Computed values

Calculations on PrCo12B6 (R-3m, #166) with r²SCAN yield a mean atomic volume of 9.9 A^3/atom.

With r²SCAN, we obtain for BeO (P4$_2$/mnm, #136) a mean atomic volume of 7.1 A^3/atom. In the lab, BeO (P42/mnm) shows a volume of 6.97 Å³/atom (diffraction).

Calculations on TiSnO4 (I41md) with r²SCAN yield a mean atomic volume of 11.3 A^3/atom.

Calculations on Zr2ZnC (Cmcm) with r²SCAN yield a mean atomic volume of 16.3 A^3/atom.

Calculations on Pb$_2$Y$_2$O$_7$ (Fd-3m, #227) with r²SCAN yield a mean atomic volume of 13.8 A^3/atom.

With r2SCAN+rVV10, we obtain for Cs$_2$Ag$_2$HfS$_4$ (P4$_2$/mcm, #132) a mean atomic volume of 28.3 A^3/atom.

Calculations on AgSCN (R3m, #160) with HSE06 yield a mean atomic volume of 23.6 A^3/atom. Measurements on AgSCN (C2/c) find a volume of 18.00 Å³/atom (293 K, diffraction).

Calculations on Mn$_7$GaN$_2$ (P4/mmm, #123) with r²SCAN yield a mean atomic volume of 12.5 A^3/atom.

Calculations on Ba$_3$WN$_4$ (Pbca, #61) with HSEsol yield a mean atomic volume of 21.0 A^3/atom.

Calculations on SrW2O6 (Pnma) with r2SCANh yield a mean atomic volume of 13.0 A^3/atom.

Calculations on RuAs$_4$ (C2/m, #12) with r²SCAN yield a mean atomic volume of 19.5 A^3/atom.

With HSE06, we obtain for HgSnS (P2$_1$/m, #11) a mean atomic volume of 30.5 A^3/atom.

Calculations on Zr$_3$Cu$_2$Tl$_2$ (I4/mmm, #139) with r²SCAN yield a mean atomic volume of 20.4 A^3/atom.

Calculations on Sm2TlTe (Fm-3m) with HSE06 yield a mean atomic volume of 28.7 A^3/atom.

Calculations on In$_4$GeS$_3$ (I4/mmm, #139) with r²SCAN yield a mean atomic volume of 22.1 A^3/atom.

Calculations on BaSc$_2$O$_2$ (I4/mmm, #139) with r2SCAN+rVV10 yield a mean atomic volume of 24.2 A^3/atom.

Calculations on CsCoP (P4/nmm) with r2SCAN+rVV10 yield a mean atomic volume of 28.5 A^3/atom.

With r²SCAN, we obtain for Fe$_5$Al$_4$Si (P4/mmm, #123) a mean atomic volume of 12.1 A^3/atom.

Calculations on Fe$_3$NiP$_2$ (Pmc2$_1$, #26) with r²SCAN yield a mean atomic volume of 10.9 A^3/atom.

Calculations on HfTi$_2$N$_4$ (Cmcm, #63) with r2SCAN+rVV10 yield a mean atomic volume of 10.2 A^3/atom.

With r2SCANh, we obtain for CdZn2S3 (Cmc21) a mean atomic volume of 21.3 A^3/atom.

Calculations on V$_2$BC (Cmcm, #63) with r²SCAN yield a mean atomic volume of 9.1 A^3/atom.

With r2SCAN+U, we obtain for Ca$_4$MnTiO$_8$ (Cmmm, #65) a mean atomic volume of 11.9 A^3/atom.

Calculations on CaNiP2O7 (P-1, #2) with r2SCAN+U yield a mean atomic volume of 11.3 A^3/atom. Experimentally, CaNiP2O7 (P-1) has a volume of 11.32 Å³/atom (diffraction).

With r²SCAN, we obtain for Sc4C2S (R-3m) a mean atomic volume of 16.5 A^3/atom.

With r²SCAN, we obtain for ZnPtF6 (R-3) a mean atomic volume of 12.3 A^3/atom. In the lab, it shows a volume of 12.37 Å³/atom (diffraction).

Calculations on MnCo5Al4 (R-3m) with r²SCAN yield a mean atomic volume of 11.4 A^3/atom.

Calculations on ilmenite-type NiTiO$_3$ with r2SCAN+U yield a mean atomic volume of 10.1 A^3/atom. As measured, it has a volume of 10.11 Å³/atom (diffraction).

Calculations on CoGeSi (F-43m) with r²SCAN yield a mean atomic volume of 13.5 A^3/atom.

Calculations on MgMn2 (P63/mmc) with r²SCAN yield a mean atomic volume of 16.9 A^3/atom.

Calculations on CdAlBiTe (R3m, #160) with r²SCAN yield a mean atomic volume of 33.6 A^3/atom.

Calculations on Fe$_6$CoSi (P4/mmm, #123) with revTPSS yield a mean atomic volume of 10.8 A^3/atom.